Computed values

| compound | symmetry | theory | result | expt. |
|---|---|---|---|---|
| Ca5(BO3)3F | Cm | B3LYP | formation enthalpy -3.29 eV atom⁻¹ | - |
| ScAlO3 perovskite | Pnma | PBE0 | average volume per atom 9.2 Å³/atom | volume 9.30 Å³/atom (293 K, diffraction) |
| zinc-blende ZnS | F-43m | AM05 | bulk modulus 76 GPa | bulk modulus 77.1 GPa (sphalerite, 298 K, adiabatic, from single-crystal constants) |
| Tl4PbTe3 | I4/mcm | DFT-HSE06 | formation enthalpy -0.38 eV atom⁻¹ | - |
| åkermanite (Ca₂MgO₇Si₂) | - | PBE0 | G_iso 36.7 GPa; aggregate Young's modulus 97.4 GPa; Poisson's ratio of a randomly oriented polycrystal 0.327; C11 152 GPa; C12 90.9 GPa; C13 50.8 GPa | C11 175 GPa (295 K, piezoelectric resonance), C13 66 GPa (295 K, piezoelectric resonance) |
| delta-CsPbI3 | Pnma | r²SCAN0 | formation enthalpy -1.26 eV atom⁻¹ | formation enthalpy -538.9 kJ/mol (solution calorimetry in DMSO) |
| Li₂MoO₄ | R3̄, rhombohedral | DFT-r2SCAN | a-axis length 14.309 Å; lattice parameter c 9.535 Å | a = 14.24 Å |
| B2 AlCo | Pm3̄m, cubic | rev-vdW-DF2 | spin magnetic moment of Co 0.00 μ_B | - |